Calculated properties

Task: estimate the r²SCAN result for rhodochrosite (MnCO3) (R-3c).
Answer: isotropic shear modulus 46.9 GPa, isotropic Young's modulus 123 GPa, isotropic Poisson's ratio 0.314, elastic constant C11 215 GPa, elastic constant C12 92.2 GPa and elastic constant C13 73.8 GPa
In experiments on it, the C11 is 224 GPa (Brillouin scattering), the C12 is 93 GPa (Brillouin scattering) and the C13 is 76 GPa (Brillouin scattering).

Q: What does LDA give for Be4Si2O7(OH)2 (Cmc21)?
A: The isotropic shear modulus is 77.7 GPa, the isotropic Young's modulus is 171 GPa, the isotropic Poisson's ratio is 0.0991, the elastic constant C11 is 211 GPa, the elastic constant C12 is 4.1 GPa and the elastic constant C13 is 22.7 GPa.

Q: What does r²SCAN give for cubic Be3Mn4Si3O12S (P-43n)?
A: The isotropic shear modulus is 46.3 GPa, the isotropic Young's modulus is 123 GPa, the isotropic Poisson's ratio is 0.329, the elastic constant C11 is 169 GPa, the elastic constant C12 is 95.7 GPa and the elastic constant C13 is 95.7 GPa.

Task: estimate the PBE0 result for rock-salt RbCl (Fm-3m).
Answer: isotropic shear modulus 8.04 GPa, isotropic Young's modulus 20.5 GPa, isotropic Poisson's ratio 0.274, elastic constant C11 34.2 GPa, elastic constant C12 5.5 GPa and elastic constant C13 5.5 GPa
In experiments on RbCl (Fm-3m), the shear modulus is 7.63 GPa (rock salt, 295 K, Hill average from single-crystal stiffnesses, ultrasonic pulse), the Young's modulus is 19 GPa (polycrystal, 298 K), the Poisson's ratio is 0.268 (298.15 K), the C11 is 36.34 GPa (NaCl structure, single crystal, 298 K, adiabatic, ultrasonic) and the C12 is 6.2 GPa (single crystal, 300 K).

Q: What does LDA give for W5B21 (P63/m)?
A: The isotropic shear modulus is 258 GPa, the isotropic Young's modulus is 605 GPa and the isotropic Poisson's ratio is 0.171.

Task: estimate the GGA-PBE result for CoSb3 skutterudite.
Answer: isotropic shear modulus 57.9 GPa, isotropic Young's modulus 141 GPa, isotropic Poisson's ratio 0.222, elastic constant C11 182 GPa, elastic constant C12 36.3 GPa and elastic constant C13 36.3 GPa
In the lab, CoSb3 (Im-3) shows a shear modulus of 61 GPa (skutterudite, 298 K, 99% dense), a Young's modulus of 148 GPa (skutterudite, 298 K, 99% dense) and a Poisson's ratio of 0.22.

Q: What does LDA give for monoclinic Ni3Sn4 (C2/m)?
A: The isotropic shear modulus is 58.5 GPa, the isotropic Young's modulus is 152 GPa, the isotropic Poisson's ratio is 0.298, the elastic constant C11 is 218 GPa, the elastic constant C12 is 83.7 GPa and the elastic constant C13 is 78.8 GPa.
As measured, it has a shear modulus of 45 GPa, a Young's modulus of 133.3 GPa (293 K, static compression test) and a Poisson's ratio of 0.33 (static compression test).

Q: What does BEEF-vdW give for NbFeSb (F-43m)?
A: The isotropic shear modulus is 79.0 GPa, the isotropic Young's modulus is 204 GPa, the isotropic Poisson's ratio is 0.289, the elastic constant C11 is 303 GPa, the elastic constant C12 is 89.6 GPa and the elastic constant C13 is 89.6 GPa.